Computed values

Task: estimate the r2SCAN result for GaGe (P6₃/mmc).
Answer: density of states within about 0.2 eV of the Fermi level 0.409 states/eV per atom and mean Fermi velocity 12.26 10⁵ m/s

Task: estimate the MACE-MPA-0 (machine-learned potential) result for AlGa₄BN₆ (Cm).
Answer: lowest optical phonon at the zone centre (negative if imaginary) -279.9 cm⁻¹

Task: estimate the PBEsol result for HfZrO4 (P-4m2) (-3% uniaxial strain along [001]) (remark: without LO-TO splitting).
Answer: highest zone-center phonon frequency 690 cm-1

Q: What does PBE give for Pb₄SSe₂Te (Cm)?
A: The volume is 31.1 Å³/atom.

Task: estimate the PBE result for GeSc₂Se₂Te₂ (I4̄m2) (under biaxial strain of -2% in the (001) plane) (remark: doubtful: the gap is so narrow that the bands may be inverted).
Answer: hole mass (harmonic mean over directions) 0.208 m_e

Task: estimate the PBEsol result for Au₂AgN (P4/mmm) (under biaxial strain of +1% in the (001) plane) (remark: doubtful; without LO-TO splitting).
Answer: highest zone-center phonon frequency 481 cm-1

Task: estimate the PBE result for CdHgSeTe (R3m).
Answer: formation energy -0.36 eV/atom

Task: estimate the AM05 result for Pd₃Nb₄P₈ (P4̄m2) (at a pressure of 3 GPa).
Answer: density of states within about 0.4 eV of the Fermi level 0.405 states/eV per atom

Q: What does PET-OMat-S (machine-learned potential) give for Sn₂Ag₃Hf₃ (P4mm)?
A: The volume is 20.5 Å³/atom.

Task: estimate the rVV10 result for MoPt₂SnS₈ (Cm) (remark: doubtful: the average over energy may be far from the value at the Fermi level itself, and can even change the other way).
Answer: density of states within about 0.4 eV of the Fermi level 0.320 states/eV per atom

Task: estimate the PBE result for a sheet of WSe₂ (with the lattice vectors of WS₂).
Answer: electron affinity 3.45 eV

Q: What does PBEsol give for LaPt₂GeGa (Pmm2)?
A: The formation energy is -0.99 eV/atom.

Task: estimate the r2SCAN result for RuSrO₃ (Pnma) (under biaxial strain of +2.4% in the (100) plane).
Answer: calculated band gap 0.00 eV
Experimentally, unstrained RuSrO3 (Pnma) has a band gap of 0 eV (a metal, no gap).

Task: estimate the r2SCAN result for Zr₂TiO₆ (Immm).
Answer: volume 10.4 Å³/atom

Q: What does optB88-vdW give for 1T-NbTe₂ (P3̄m1)?
A: The volume is 28.3 Å³/atom.
In the lab, NbTe2 (C2/m) shows a volume of 26.20 Å³/atom (diffraction).

Q: What does optB88-vdW give for Ag3Sb (Pmm2) (+1% uniaxial strain along [001])?
A: The density of states within about 0.2 eV of the Fermi level is 0.312 states/eV per atom, the mean Fermi velocity is 8.877 10⁵ m/s, the energy relative to the unstrained cell is 0.359 meV/atom and the uniaxial stress, positive in tension is 0.322 GPa.

Task: estimate the LDA result for GeS₂ (I4̄2d) (+1% [110] uniaxial strain).
Answer: calculated band gap 2.39 eV
When unstrained GeS2 (amorphous) is measured, the optical gap is 3.07 eV.

Q: What does LDA give for PtCo₆Fe₅ (Pmmm)?
A: The lattice constant a is 2.738 Å, the lattice constant b is 5.666 Å, the lattice constant c is 8.420 Å, the density is 10.53 g/cm³, the mean distance to the nearest neighbour is 2.383 Å and the shortest distance from Fe to its first shell of neighbours is 2.333 Å.

Task: estimate the PBEsol result for SrTiO3 (P4mm) (at 10 GPa) (remark: doubtful).
Answer: static dielectric constant 193.0
Measurements on SrTiO3 (Pm-3m) at ambient pressure find a static permittivity of 310 (293 K).

Task: estimate the PBE result for BaFe2HfO6 (R3).
Answer: lattice constant a 5.495 Å, lattice constant c 14.56 Å, density 6.850 g/cm³ and mean distance to the nearest neighbour 2.034 Å

Q: What does HSE06@PBE give for Re₂O₄Cl₅ (P1) (under biaxial strain of +0.75% in the (001) plane)?
A: The net magnetic moment is 0.09 μB/atom.

Q: What does PBE+D3(BJ) give for SnHfS₂Se₂ (P3m1) (under biaxial strain of +1.5% in the (0001) plane)?
A: The volume is 24.1 Å³/atom.

Q: What does rev-vdW-DF2 give for CdSnSbBi (Pmm2) (-3% equibiaxial strain in (100), other strain components zero) (remark: doubtful)?
A: The energy relative to the unstrained cell is 16.72 meV/atom.

Task: estimate the LDA result for NaCl (remark: without LO-TO splitting).
Answer: highest zone-center phonon frequency 195 cm-1
When NaCl (Fm-3m) is measured, the highest zone-centre phonon is 164 cm⁻¹ (film, far-infrared transmission).